orthorhombic AgZn$_{2}$Al [Pmm2]; DFT (r2SCAN); absorption cross section per particle volume (C$_{abs}$/V) for a small sphere immersed in water, 400 to 700 nm 6.5 μm²/μm³; absorption cross section per particle volume (C$_{abs}$/V) for a small sphere immersed in water, 700 to 1350 nm 2.1 μm²/μm³
Na3TlO2 [Pnma]; DFT (r2SCAN); mean Bader basin volume V$_{Bader}$ of Na 9.6 Å^3; mean Bader basin volume V$_{Bader}$ of Tl 34.2 Å^3; mean Bader basin volume V$_{Bader}$ of O 19.5 Å^3
rhombohedral strontium cobaltate [R-3m]; r2SCAN+U; volume per atom 11.2 Å³/atom [measured: SrCoO3 (Pm-3m): volume = 11.23 Å³/atom (diffraction)]
Tl3Cu2CrF9 [C2/m]; r2SCAN+U; electric field gradient (EFG) V$_{zz}$ at copper nuclei -10.5 ×10²¹ V/m²; Cu-site field-gradient asymmetry parameter 0.01; absolute value of the nuclear quadrupole coupling constant of copper 55.7 MHz; highest zero-field quadrupole resonance frequency of the Cu nuclei 27.8 MHz; electric field gradient (EFG) V$_{zz}$ at chromium nuclei -2.20 ×10²¹ V/m²; Cr-site field-gradient asymmetry parameter 0.03